Computed values

## In3GaTe2Se2 in P3m1, +1% uniaxial strain along [1-100]
PBE+D3(BJ) results
average volume per atom: 30.9 Å³ per atom

## Zn3V2O8 in Cmce, #64, +1.6% biaxial strain in the (100) plane
r2SCAN results
average volume per atom: 11.3 Å³ per atom

## MnP-type IrSi
PBEsol results
density of electronic states g(E) within roughly 0.4 eV on either side of the Fermi level: 0.396 states/eV per atom

## ordered Hf0.5Zr0.5Se3, sheet, +3% biaxial strain in its plane
PBEsol results
strain energy: 15.33 meV/atom
average in-plane stress (tensile positive): 3.149 N/m

## Cu2GaAl2 in P3m1, #156
PBE results
theoretical bandgap energy: 0.00 eV

## ordered In0.5Ga0.5Se0.75Te0.25 in P3m1, #156, -1.5% biaxial strain in the (0001) plane
PET-OMat-S+D3(BJ) (machine-learned potential) results
strain energy: 3.190 meV/atom
direction-averaged in-plane stress σip (positive for tension): -1.221 GPa

## WGeSiO6 in P2, +0.8% biaxial strain in the (010) plane
rev-vdW-DF2 results
a: 5.428 Å
lattice parameter b: 4.948 Å
unit cell dimension c: 5.858 Å
ρ: 4.136 g cm⁻³
average nearest-neighbor distance: 1.695 Å
distance from silicon to the closest atom in its first coordination shell: 1.596 Å

## YTlBr4 in Cmmm, #65
MS2 results
electron effective mass m*: 0.86 m_0

## MnZnSb2O7 in C2, #5, +0.8% uniaxial strain along [010]
LDA results
average volume per atom: 13.7 Å³ per atom

## HfZr3C3N in R3m, +2.4% biaxial strain in the (0001) plane
PBEsol results
average volume per atom: 12.8 Å³ per atom

## KNiPO4 in Pna21
PBE+U results
a: 8.721 Å
lattice parameter b: 9.374 Å
unit cell dimension c: 4.987 Å
experiment: a = 8.64, b = 9.28, c = 4.93 Å (diffraction, on the paper's own axes)

## L12 LaPd3, -3% biaxial strain in the (001) plane
PBE results
remark: doubtful
density of electronic states g(E) within roughly 0.2 eV on either side of the Fermi level: 0.259 states/eV per atom

## RuNiGeSi in P2_1, #4, -1% uniaxial strain along [010]
PBEsol results
a: 4.652 Å
lattice parameter b: 4.589 Å
unit cell dimension c: 4.710 Å
ρ: 8.604 g cm⁻³
average nearest-neighbor distance: 2.397 Å
distance from silicon to the closest atom in its first coordination shell: 2.402 Å

## ZB InAs, -4.5% biaxial strain in the (001) plane
PBEsol+D3 results
lowest zone-centre optic mode frequency (negative when imaginary): 226.7 cm-1

## SiS2 in P2_1/c, #14, +1.5% biaxial strain in the (100) plane
revPBE+D3(BJ) results
average volume per atom: 21.4 Å³ per atom
experiment: unstrained SiS2 (I-42d): volume = 21.34 Å³/atom (diffraction)

## Ga2TeSe in P-6m2
PBE+D3(BJ) results
a: 3.933 Å
unit cell dimension c: 16.26 Å
ρ: 5.274 g cm⁻³
average nearest-neighbor distance: 2.512 Å
distance from tellurium to the closest atom in its first coordination shell: 2.640 Å
maximum distance from Te to its first-shell neighbors: 2.640 Å

## cubic K2SiF6, +1% biaxial strain in the (001) plane
r2SCAN results
static dielectric constant: 5.1

## Cs2PbHgBr6 in P4/mmm, at 6 GPa
PBE results
average volume per atom: 33.1 Å³ per atom

## SnGe2S3 in I4/mmm, #139
PBE results
a: 3.954 Å
unit cell dimension c: 16.83 Å
ρ: 4.545 g cm⁻³
average nearest-neighbor distance: 2.646 Å

## LiRh3Co2O8 in R3m, #160
r2SCAN results
largest single-site spin moment (m_max): 2.650 μB

## AuInTe2 in P-6m2, #187, at 0.5 GPa
PBE+D4 results
average volume per atom: 33.7 Å³ per atom

## SrLuCuS3 in Cmcm, #63
r2SCAN results
average volume per atom: 21.1 Å³ per atom
experiment: volume = 21.15 Å³/atom (298 K, diffraction)

## CuFe in P-6m2, #187
EAM (force field) results
VRH shear modulus G: 33.38 GPa
Young's modulus (Voigt–Reuss–Hill average): 92.46 GPa
elastic modulus C11: 186.3 GPa
elastic modulus C12: 138.3 GPa
elastic modulus C13: 75.45 GPa
elastic modulus C33: 253.7 GPa

## 2H-AlN, +1% uniaxial strain along [11-20]
PBE results
lowest zone-centre optic mode frequency (negative when imaginary): 236.9 cm-1